DFT results

According to PBE+D3(BJ), ordered K$_2$Se$_{0.25}$S$_{0.75}$ in Pm$\bar{3}$m has a lowest optical phonon frequency at Γ (imaginary shown as negative) of 74.49 1/cm.
According to PBEsol, ordered Mg$_{0.25}$Cd$_{0.25}$Zn$_{0.5}$S in P3m1 has a lowest optical phonon frequency at Γ (imaginary shown as negative) of 41.55 1/cm.
At the PBE+D3(BJ) level, AlP$_2$N$_3$ in P3m1 shows a volume of 11 A^3/atom.
At the GLLB-SC level, the cadmium tin magnesium oxide Cd$_2$SnMgO$_4$ in Pmm2 (ε$_{biax}$ = -1.6% in the (001) plane) shows a calculated lowest direct band-gap energy E$_{dir}$ of 2.699 eV.
According to PET-OMat-S (machine-learned potential), W3SeO12 in P4 (remark: without LO-TO splitting) has a top zone-centre optical mode of 1030 1/cm.
Measurements on TaN (phase not stated) find a formation enthalpy of -252.3 kJ/mol (298 K). According to LDA, tantalum(III) nitride in P$\bar{6}$2m has an enthalpy of formation of -1.5 eV/atom.
According to PET-MAD-S 1.6 (machine-learned potential), dihafnium sulfide in P6$_3$/mmc (ε$_{biax}$ = +1.5% in the (11$\bar{2}$0) plane) has a volume of 20 A^3/atom.
According to PBEsol, tungsten(VI) sulfide in P4/nmm (under an applied pressure of 4 GPa) has a volume of 24 A^3/atom.
According to PBEsol, Ga$_3$Al$_2$InN$_3$P$_3$ in P31m (ε$_{biax}$ = +1.5% in the (11$\bar{2}$0) plane) has a volume of 16 A^3/atom.
According to PBE, La3FeAl2O9 in P-3m1 (+1.8% shear strain between [1-100] and [11-20]) (remark: doubtful) has a calculated band-gap energy of 0.6 eV.
In experiments on BaPSe3 (P21/c), a = 7.046 Å (single crystal, single-crystal X-ray diffraction, on the paper's own axes). At the PBE level, BaPSe$_3$ in P2$_1$/c (ε_[001] = +1.6%, uniaxial) shows an a of 7.139 Å, a b of 8.060 Å, a cell parameter along the c axis of 12.68 Å, a crystal density of 4.450 g/cc, an average nearest-neighbor distance ⟨d$_{NN}$⟩ of 2.443 Å and a minimum first-shell coordination distance d$_{min}$ of P of 2.204 Å.
According to PBEsol, the hafnium niobium nitride Hf$_7$NbN$_8$ in C2/m has an enthalpy of formation of -1.9 eV/atom.
According to HSEsol, ordered CdS$_{0.5}$Se$_{0.5}$ in P4/mmm (ε_[001] = +0.8%, uniaxial) has a calculated lowest direct band-gap energy E$_{dir}$ of 1.429 eV.
According to GLLB-SC, ordered In$_{0.5}$Ga$_{0.5}$N in P3m1 (ε_[0001] = -1%, uniaxial) has a hole eff. mass (directional harmonic avg.) of 0.261 m₀.
Measurements on SnO (P4/nmm) find a volume of 18.13 Å³/atom (296 K, diffraction). According to r2SCAN+rVV10, SnO in Cmce (started as Cmce (form 1)) has a volume of 18 A^3/atom.
At the PBE level, Mn5Ir4Pd11B in P4/mmm shows a highest spin moment of any atom of 3.930 μ_B.
In the lab, unstrained SnSe (orthorhombic Pnma layered) shows a band gap of 0.86 eV (300 K, earlier reports). At the rVV10 level, stannous selenide in Cmcm (ε_[100] = -1.5%, uniaxial) shows a calculated band-gap energy of 0.3 eV.
Measurements on Bi (R-3m) find a shear modulus of 12 GPa (static) and a Young's modulus of 32 GPa (in tension). At the PBE+D3(BJ) level, simple cubic Bi in Pm-3m shows a total density of states (TDOS) at E$_F$ of 0.562 states/eV per atom, an average Fermi velocity of 16.98 10⁵ m/s, a G$_H$ of 18.33 GPa, a Young's modulus (Voigt–Reuss–Hill average) of 49.25 GPa, a C$_{11}$ of 139.9 GPa and a C$_{12}$ of 8.60 GPa.
At the PBE level, Bi2ScAlO6 in P4/mmm (at 4 GPa) shows an electron band mass of 0.17 m₀.
When Si (Fd-3m) is measured, the shear modulus is 64.1 GPa and the Young's modulus is 165 GPa. At the PBE level, R8 Si in R-3 shows a G$_H$ of 61.94 GPa, a Young's modulus (Voigt–Reuss–Hill average) of 147.7 GPa, a C$_{11}$ of 176.6 GPa, a C$_{12}$ of 39.27 GPa, a C$_{13}$ of 39.30 GPa and a C$_{33}$ of 136.5 GPa.
According to SCAN, Zr2S3Te in Pmn21 (-3% biaxial strain in the (010) plane, other dimensions held) has a density of states N(E) averaged over approximately E$_F$ ± 0.4 eV of 0.332 states/eV per atom.
According to PBE, Al$_4$C$_2$Si in R3m (remark: doubtful: it includes the strain energy of another functional's geometry) has an enthalpy of formation of 0.2 eV/atom.
At the PBEsol level, BaSrZr2O6 in Amm2 (-0.5% biaxial strain in the (001) plane) shows an electron band mass of 0.50 m₀.
At the PBE level, the Ni-Cu compound NiCu$_3$ in Fm$\bar{3}$m shows a volume of 12 A^3/atom.
According to PET-OMAD-S (machine-learned potential), GeSi3 in P2/m (+1% uniaxial strain along [100]) has a lowest optical phonon frequency at Γ (imaginary shown as negative) of 70.10 1/cm.
At the rev-vdW-DF2 level, the molybdenum vanadium sulfide MoVS$_4$ in P$\bar{6}$m2 (ε$_{biax}$ = +0.5% in the (0001) plane) shows a volume of 18 A^3/atom.
At the MACE-MPA-0 (machine-learned potential) level, the silver tin lead oxide Ag$_5$SnPbO$_6$ in P312 (ε_[11$\bar{2}$0] = -0.75%, uniaxial) shows an E$_{strained}$ − E$_{unstrained}$ of 0.203 meV atom⁻¹ and a longitudinal stress in uniaxial tension (+) or compression (−) of -0.581 GPa.
At the LDA level, WMoO6 in Imma (+1.2% uniaxial strain along [001]) shows a distance from tungsten to the furthest atom in its first coordination sphere of 1.889 Å and a mean transverse normal strain of -0.212 %.
According to PBE, the strontium ruthenium niobium oxide Sr$_2$RuNbO$_6$ in P4/mmm (remark: doubtful) has a magnetic moment per atom of 0.1 μB per atom.
According to PBEsol, dipalladium silicide in Fm$\bar{3}$m (remark: without LO-TO splitting) has a top zone-centre optical mode of 325 1/cm.
At the PBE level, the indium scandium nitride InSc$_2$N$_3$ in I4/mmm (at the lattice parameters of YSc$_2$N$_3$) shows a G$_H$ of 102.0 GPa, a Young's modulus (Voigt–Reuss–Hill average) of 247.8 GPa, a C$_{11}$ of 304.3 GPa, a C$_{12}$ of 23.16 GPa and a C$_{13}$ of 101.4 GPa.
According to GW (G₀W₀@PBE), titanium orthosilicate in I4$_1$md has a calculated lowest direct band-gap energy E$_{dir}$ of 3.283 eV.